Calculated properties

According to GGA-PBEsol, tetragonal Y2AgSn [P4/mmm, no. 123] has a formation energy of -0.57 eV/atom.

According to GGA-PBEsol, tetragonal Hf3Cu [P4/mmm, no. 123] (lattice parameters set to Hf3Pd values) has a resistivity times mean free path, ρλ (in the basal plane) of 10.29 10⁻¹⁶ Ω m² and a resistivity times mean free path, ρλ (along c) of 17.16 10⁻¹⁶ Ω m².

At the r²SCAN+SOC level, orthorhombic In5Sb3Se3 [Pmm2, no. 25] shows a volume of 34.3 Å³/atom.

In experiments on MgV2O6 (C2/m), the volume is 11.28 Å³/atom (diffraction). At the GGA-PBEsol level, orthorhombic MgV2O6 [Amm2, no. 38] shows a volume of 14.9 Å³/atom.

According to r²SCAN, rhombohedral RbRhTe2 [R-3m, no. 166] has a computed smallest direct gap of 0.913 eV.

At the HSE level, trigonal ordered Hf0.5Ti1.5GaN [P3m1, no. 156] (lattice parameters set to HfV3Ga2N2 values) shows a computed band gap of 0.00 eV.

According to HSE, cubic WMnNiAl [F-43m, no. 216] has a lowest optical phonon at the zone centre (negative if imaginary) of 166.0 cm⁻¹.

According to PET-OMat-S (machine-learned potential), Sc6AlGaN2 [Fm-3m] has a volume of 17.1 Å³/atom.